crystal; symmetry; system; functional; result; lab value
BST 50/50 (BaSrTi2O6); Pm, #6; under biaxial strain of +1.2% in the (001) plane; PBE; "unit-cell parameter a 4.089 Å; b-axis lattice constant 4.007 Å; lattice parameter c 7.937 Å; volumetric mass density 5.320 g/cm^3; mean nearest-neighbour distance 2.066 Å; minimum first-shell distance around Ba 2.800 Å"; -
Li3BiCo2O6; C2/m, #12; -; PBE+U; "unit-cell parameter a 5.373 Å; b-axis lattice constant 9.337 Å; lattice parameter c 5.248 Å; β (conventional cell) 109.3 deg"; -
KSrNiO3; Cmce, #64; -; PBE+U; "unit-cell parameter a 5.661 Å; b-axis lattice constant 11.19 Å; lattice parameter c 12.27 Å"; -
K2TaNbO6; P4/mmm, #123; +2.4% uniaxial deformation along [001]; PBE; "unit-cell parameter a 4.011 Å; lattice parameter c 8.245 Å; volumetric mass density 5.610 g/cm^3; mean nearest-neighbour distance 2.182 Å; minimum first-shell distance around Nb 2.005 Å; largest Nb–ligand distance in the first coordination shell 2.063 Å"; -
Cr3GaO; Pm-3m; at 10 GPa; PBEsol; "unit-cell parameter a 3.737 Å; volumetric mass density 7.691 g/cm^3; mean nearest-neighbour distance 2.023 Å; minimum first-shell distance around O 1.869 Å; largest O–ligand distance in the first coordination shell 1.869 Å; volumetric change -3.695 %"; -
w-aluminium nitride; -; -0.8% uniaxial deformation along [11-20]; PBEsol; "unit-cell parameter a 3.113 Å; lattice parameter c 4.992 Å; volumetric mass density 3.266 g/cm^3; mean nearest-neighbour distance 1.887 Å; minimum first-shell distance around N 1.887 Å; largest N–ligand distance in the first coordination shell 1.903 Å"; unstrained AlN (P63mc): a = 3.112, c = 4.982 Å (300 K), density 3.25 g/cm³ (ceramic)
strontium zinc tungstate (Sr2ZnWO6); Fm-3m, #225; at a pressure of 8 GPa; PBE; "unit-cell parameter a 7.904 Å; volumetric mass density 7.000 g/cm^3; mean nearest-neighbour distance 2.103 Å; minimum first-shell distance around O 1.914 Å; largest O–ligand distance in the first coordination shell 2.038 Å; volumetric change -5.057 %"; Sr2ZnWO6 (Fm-3m) at ambient pressure: a = 7.956 Å (diffraction)
HfZrTi2O8; P2; +0.5% uniaxial strain along [010]; r²SCAN; "unit-cell parameter a 4.767 Å; b-axis lattice constant 5.664 Å; lattice parameter c 5.037 Å; volumetric mass density 6.026 g/cm^3; mean nearest-neighbour distance 1.917 Å; minimum first-shell distance around Zr 2.040 Å"; -
Ga6P5As; P3m1, #156; under biaxial strain of +2% in the (0001) plane; PBE; "unit-cell parameter a 3.990 Å; lattice parameter c 19.21 Å; volumetric mass density 4.063 g/cm^3; mean nearest-neighbour distance 2.408 Å; minimum first-shell distance around As 2.463 Å; largest As–ligand distance in the first coordination shell 2.492 Å"; -
Gd2Os2GaB2; C2/c, #15; -; PBE+U; "unit-cell parameter a 16.54 Å; b-axis lattice constant 5.989 Å; lattice parameter c 10.20 Å; β (conventional cell) 114.7 deg"; -
thallium bismuth disulfide (TlBiS2); R-3m, #166; -; PBE; "unit-cell parameter a 4.156 Å; lattice parameter c 22.33 Å; volumetric mass density 7.120 g/cm^3; mean nearest-neighbour distance 2.956 Å"; a = 4.15 Å (rhombohedral)
SnGeS4; I-4, #82; -; PBEsol; "unit-cell parameter a 5.696 Å; lattice parameter c 9.406 Å; volumetric mass density 3.478 g/cm^3; mean nearest-neighbour distance 2.256 Å; minimum first-shell distance around S 2.223 Å; largest S–ligand distance in the first coordination shell 2.418 Å"; -
Mn2Sb; P4/nmm; no spin; PBEsol; "unit-cell parameter a 3.855 Å; lattice parameter c 5.840 Å; volumetric mass density 8.866 g/cm^3; mean nearest-neighbour distance 2.421 Å"; Mn2Sb (P4/nmm): a = 4.077, c = 6.545 Å (295 K, powder X-ray diffraction), density 7 g/cm³
Ta3VW2N6; Pmm2; +1.5% biaxial strain in the (001) plane; r²SCAN; "unit-cell parameter a 2.947 Å; b-axis lattice constant 8.635 Å; lattice parameter c 4.957 Å; volumetric mass density 13.77 g/cm^3; mean nearest-neighbour distance 2.186 Å; minimum first-shell distance around N 2.176 Å"; -
CoNiAl2; P21; -; r²SCAN; "unit-cell parameter a 4.565 Å; b-axis lattice constant 4.559 Å; lattice parameter c 4.572 Å; volumetric mass density 5.989 g/cm^3; mean nearest-neighbour distance 2.375 Å; β (conventional cell) 90.31 deg"; -
cubic perovskite barium lithium fluoride; -; -; PBE; "unit-cell parameter a 4.030 Å; volumetric mass density 5.106 g/cm^3; mean nearest-neighbour distance 2.182 Å"; a = 3.996 Å (inverse cubic perovskite, X-ray powder diffraction), density 5.24 g/cm³ (single crystal)